Simulation summary

formula, space group, method, ΔEf [eV/atom], experimental value
HfZrSeS5, "Pm, no. 6", r2SCAN+rVV10, -1.4, -
Cs6OCl4, "R-3c, no. 167", HSE06, -1.8, -
Sr2GaGeN, "P21/m, no. 11", r²SCAN, -0.8, -
InAl2Sb3, "Cc, no. 9", r2SCAN+rVV10, -0.2, -
HfMn2, "P63/mmc, no. 194", r²SCAN, -0.2, "formation enthalpy -60.9 kJ/mol, or -0.2104 eV/atom (powder, high-temperature direct synthesis calorimetry)"
MnRhBi3, "Cmmm, no. 65", r²SCAN, -0.2, -
Mn(C4H4N8)(OH)2·4H2O, "P-1, no. 2", r2SCAN+rVV10, -0.5, -
CuCrSnTe4, "Imma, no. 74", r²SCAN, -0.3, -
NaInSn2, "P212121, no. 19", r²SCAN, -0.2, -
Sr5CaO6, "C2/m, no. 12", r²SCAN, -3.0, -
ilmenite-type CuVO3, "R-3, no. 148", r2SCAN+rVV10, -2.0, -
Al4SiC4, P63mc, r2SCAN+rVV10, -0.2, -